formula & symmetry & case & functional & remark & formation energy [eV/atom] & lab value \\
\hline
lead tin cadmium telluride Pb$_{3}$SnCd$_{2}$Te$_{6}$ & P-3m1 & ordered P-3m1 structure with 0% unlike-atom pairs & r2SCAN & - & -0.43 & - \\
CuBSSe & Cc & - & LDA & doubtful: it includes the strain energy of another functional's geometry & -0.30 & - \\
TaRu4Au & F-43m & - & vdW-DF-C09 & doubtful: it includes the strain energy of another functional's geometry & 0.24 & - \\
lanthanum scandium phosphide LaScP$_{2}$ & R-3m & - & PET-OMat-S (machine-learned potential) & - & -1.49 & - \\
LaGaO & P4/nmm & - & HSE06 & - & -2.12 & - \\
intermetallic Ti$_{2}$Al$_{2}$WRu$_{3}$ & P4mm & - & r2SCAN+SOC & - & -0.55 & - \\
K$_{7}$Ag$_{5}$Sb$_{4}$O$_{16}$ & P2 & - & r2SCAN & - & -1.36 & - \\
intermetallic FeCu & P4/mmm & - & HSE06 & doubtful: it includes the strain energy of another functional's geometry & 0.15 & FeCu (alloy, Fm-3m): formation enthalpy 0.1347 eV/atom (DSC heat of decomposition into Fe and Cu) \\
tantalum niobium carbide TaNbC$_{2}$ & C2/m & - & PBEsol & - & -0.66 & - \\
scandium copper aluminum oxide Sc$_{2}$CuAlO$_{5}$ & P3m1 & - & SevenNet-l3i5 (machine-learned potential) & doubtful: it includes the strain energy of another functional's geometry & -2.52 & - \\
LiBaYICl5 & P1 & - & SCAN & doubtful: it includes the strain energy of another functional's geometry & -2.48 & - \\
Zr$_{3}$STe$_{5}$ & P3m1 & - & HSE06+D3(BJ) & doubtful: it includes the strain energy of another functional's geometry & -1.16 & - \\
intermetallic Rb$_{4}$KNaBi$_{2}$ & P-6m2 & - & PET-OMAD-S (machine-learned potential) & - & -0.36 & - \\
tantalum tungsten molybdenum selenide TaW$_{2}$MoSe$_{8}$ & Imm2 & - & BEEF-vdW & doubtful: it includes the strain energy of another functional's geometry & -0.58 & - \\
intermetallic FeSnPb & Ima2 & in the ferromagnetic phase & r2SCAN & - & 0.24 & - \\
Al$_{5}$N$_{2}$P$_{2}$Sb & I-4m2 & - & PBEsol & - & -0.53 & - \\
lanthanum gold aluminum germanide La$_{2}$Au$_{3}$Al$_{4}$Ge & P-4m2 & - & vdW-DF-cx & doubtful: it includes the strain energy of another functional's geometry & -0.72 & - \\
BaPdMnGa & R3m & - & TPSS & doubtful: it includes the strain energy of another functional's geometry & -0.28 & - \\
Al$_{2}$TeSe & P6$_{3}$mc & - & r2SCAN+D3(BJ) & - & -0.59 & - \\
intermetallic Ru$_{7}$Al$_{3}$ & C2/m & - & PBEsol & - & -0.19 & - \\
intermetallic TaTi$_{5}$Fe$_{4}$Cu$_{2}$ & I4/mmm & - & PBEsol & - & -0.28 & - \\
LiScRhSb & F-43m & - & SevenNet-0 (machine-learned potential) & - & -0.83 & - \\
Rb$_{2}$GeBr$_{2}$I$_{2}$ & I4/mmm & - & AM05 & doubtful: it includes the strain energy of another functional's geometry & -1.20 & - \\
Cd2LaRh & Cmcm & - & r2SCAN & - & -0.57 & - \\